DFT results

Formula & Space group & System & Theory & Remark & Result & measured \\
\hline
CaZrCo4Si4 & C2/m & (010) surface, 5.7 Å film & r²SCAN & doubtful: it includes the strain energy of another functional's geometry & surface energy 2.33 J/m^2 & - \\
PtAgCu₃ & R3m, #160 & neutral Pt(Ag) defect, 35-atom simulation cell & PBE & - & mean outward displacement of first-shell atoms from the defect site -0.018 Å; greatest distance moved by any host atom 0.047 Å & - \\
ordered W₀.₆Mo₀.₄ & C2/m, #12 & (100) surface plane, 19.5 Å thick film & PBE & - & electronic DOS in a window of about ±0.2 eV centered on the Fermi energy 0.687 states/eV per atom & - \\
rock-salt strontium monoselenide & Fm-3m, #225 & (110) surface plane, 11.0 Å thick film & LDA & - & E_vac − E_CBM 2.72 eV & SrSe (Fm-3m): electron affinity 1.77 eV (temperature dependence of conductivity and thermionic emission) \\
MoSeTe & Pmma, #51 & - & GLLB-SC & - & harmonic mean of the directional hole effective masses 1.622 m_0 & - \\
Cd₄Se₂STe & Amm2, #38 & - & HSE06@PBE & - & calculated band-gap energy 0.86 eV & - \\
ordered Cd₀.₂Zn₀.₈Se & Cm, #8 & - & PBEsol & - & harmonic mean of the directional hole effective masses 0.273 m_0 & - \\
rock-salt titanium(III) nitride & Fm-3m, #225 & (001) surface plane, 6.4 Å thick film & LDA (VWN) & - & electronic DOS in a window of about ±0.2 eV centered on the Fermi energy 0.411 states/eV per atom & - \\
IrPd₂NiGe₂ & P-4m2, #115 & (001) surface plane, 19.1 Å thick film & r2SCAN+rVV10 & - & work function Φ 4.81 eV & - \\
GeSi₁₁ & P3m1, #156 & Bi(Ge) defect, 1 of 4 replaced & PBE & doubtful: it includes the strain energy of another functional's geometry & ΔE_sub 1.65 eV & - \\
WGeSn & C2/m, #12 & (100) surface plane, 8.6 Å thick film & PBEsol & - & mean nearest-neighbor separation 2.735 Å; slab thickness d between the centres of the outermost atoms 7.814 Å; separation of the closest pair of atoms 2.641 Å & - \\
chalcopyrite cadmium germanium diarsenide & - & (110) surface plane, 4.2 Å thick film & HSE06+D3(BJ) & - & calculated band-gap energy 1.57 eV & bulk CdGeAs2 (I-42d): band gap 0.57 eV \\
SrCu2Sb2 & P4/nmm & (110) surface, 6.8 Å film & optB86b-vdW & doubtful & electronic DOS in a window of about ±0.2 eV centered on the Fermi energy 0.433 states/eV per atom & - \\
LiGe2N3 & Cmc21 & neutral Ge vacancy, 36-atom cell & r²SCAN & - & total spin moment per cell 4 μB; maximum spin magnetic moment on a single atom 1.130 μB & - \\
calcite-type AlBO3 & R-3c & Si substituting for B, 1 in 8 & PBE & - & lattice parameter along the a axis 4.550 Å; lattice parameter c 13.98 Å; mean distance between the dopant and its 3 nearest neighbours 1.654 Å; ΔV_atom/V_atom 2.491 % & - \\
gamma-TaNO & - & - & PBE & doubtful: it includes the strain energy of another functional's geometry & ΔHf -1.91 eV atom⁻¹ & - \\